Computed values

formula  symmetry  case  functional  remark  result  observed
Y2IrGa3  Cm  -  OFR2  -  density of states within about 0.2 eV of the Fermi level 0.553 states/eV per atom  -
Ti4CuAg  P4/mmm  on the lattice of Ti4AuAg  r²SCAN  without LO-TO splitting  top optical phonon 276 cm⁻¹  -
SrZn2SnGe  I4mm  -  GGA-PBEsol  -  volume 22.0 Å³ per atom  -
ZrNbSi2As2  P4mm  -  WC  -  density of states within about 0.2 eV of the Fermi level 0.272 states/eV per atom  -
germanium(IV) nitride  P31c  -2.4% [11-20] uniaxial strain  r²SCAN  -  uniaxial stress, positive in tension -6.177 GPa  -
rock-salt gallium(II) telluride  -  (001) biaxial strain, ε = +2.25%  optPBE-vdW  without LO-TO splitting  top optical phonon 98 cm⁻¹  unstrained GaTe (monoclinic, C2/m): highest zone-centre phonon 283.8 cm⁻¹ (angle-resolved polarized Raman)
V2Se  P4/nmm  -  r2SCAN+rVV10  -  energy of formation -0.53 eV per atom  -
Mg2Zn3STe4  R3m  -  r²SCAN  -  volume 28.7 Å³ per atom  -
BTe  R-3m  -  rVV10  -  lowest optical phonon at the zone centre (negative if imaginary) 92.14 cm⁻¹; mean lattice thermal conductivity at 300 K 40.46 W/(m K); lattice thermal conductivity across the c axis at 300 K 59.49 W/(m K); mean lattice thermal conductivity at 300 K with a single isotope of each element 62.47 W/(m K)  -
Nb2ZnC  P63/mmc  -  rVV10  -  density of states within about 0.2 eV of the Fermi level 0.389 states/eV per atom  -
CsRbLi2Sn2S4  Cm  -  r²SCAN  -  transverse speed of sound in a polycrystal 1.555 km/s; elastic Debye temperature 168.9 K  -
Hf3ZrGe4Sb4  I4mm  at 4 GPa  HSE  -  density of states within about 0.4 eV of the Fermi level 0.265 states/eV per atom  -
Li2SnSSe2  Imm2  -  GGA-PBEsol  -  transverse speed of sound in a polycrystal 1.390 km/s; elastic Debye temperature 162.7 K  -
Ge2STe  Cm  -  PET-MAD-S 1.6 (machine-learned potential)  doubtful: it relaxed to a cell whose proportions differ from the given one's by over 8%  volume 25.0 Å³ per atom  -
InGa5PBi5  P3m1  -  GGA-PBEsol  -  elastic constant C33 91.77 GPa; elastic constant C44 17.30 GPa; Poisson's ratio (Hill average) 0.303; longitudinal speed of sound in a polycrystal 3.169 km/s; transverse speed of sound in a polycrystal 1.685 km/s; elastic Debye temperature 179.3 K  -
K4BaSnSe2Te2  Pm  -  GGA-PBEsol  -  lowest optical phonon at the zone centre (negative if imaginary) 33.37 cm⁻¹; mean electronic relative permittivity 4.762; long-wavelength refractive index (mean over directions) 2.182  -
V2AgCu  P4mm  -  r²SCAN  -  volume 13.9 Å³ per atom  -
ordered ZnS0.8Te0.2  P3m1  -  MACE-MPA-0 (machine-learned potential)  -  volume 21.9 Å³ per atom  -
Eu2FeH6  Fm-3m  (001) biaxial strain, ε = -1%  r²SCAN  -  lowest optical phonon at the zone centre (negative if imaginary) 104.7 cm⁻¹  -
RuRh2Pt  I-4m2  +1.5% uniaxial strain along [001]  mBEEF  -  density of states within about 0.2 eV of the Fermi level 1.105 states/eV per atom; mean Fermi velocity 4.724 10⁵ m/s; energy relative to the unstrained cell 2.919 meV/atom; uniaxial stress, positive in tension 5.188 GPa  -
BaPb2N2  P-3m1  -  BEEF-vdW  without LO-TO splitting  top optical phonon 431 cm⁻¹  -
indium monosulfide  P6_3/mmc  -  sX-LDA  -  calculated band gap 1.13 eV  InS (Pnnm): band gap 1.9 eV (single crystal, 300 K, optical measurements)
potassium dichloroiodate(I)  R-3m  -  PET-OMat-S (machine-learned potential)  -  volume 34.9 Å³ per atom  KICl2 (P21/c): volume 33.47 Å³/atom (diffraction)
TiPdNiAl  F-43m  -  DFT-LDA  -  bulk modulus 189 GPa  -
Li2TlI3  P-4m2  -  SCAN  -  calculated smallest direct gap 3.431 eV  -
SrHOBr  P6_3mc  -  HSEsol+SOC  -  lowest optical phonon at the zone centre (negative if imaginary) 36.44 cm⁻¹  -
ordered Ta0.5Nb0.5P  Pmm2  -  r2SCAN+SOC  -  energy of formation -1.07 eV per atom  -
ZnGaAsS  R3m  same cell size and shape as CdGaAsS  HSE  -  calculated smallest direct gap 1.193 eV  -
MgTl2Se4  R-3m  -  r²SCAN  -  calculated smallest direct gap 0.211 eV  -
TaWTi2C4  Pmm2  -  HSE  -  density of states within about 0.2 eV of the Fermi level 0.451 states/eV per atom  -
V3Mo2  I4/mmm  -  r²SCAN  -  resistivity times mean free path, ρλ (along c) 7.846 10⁻¹⁶ Ω m²  -
BeZnSe2  Pna2_1  -  GGA-PBEsol  without LO-TO splitting  top optical phonon 518 cm⁻¹  -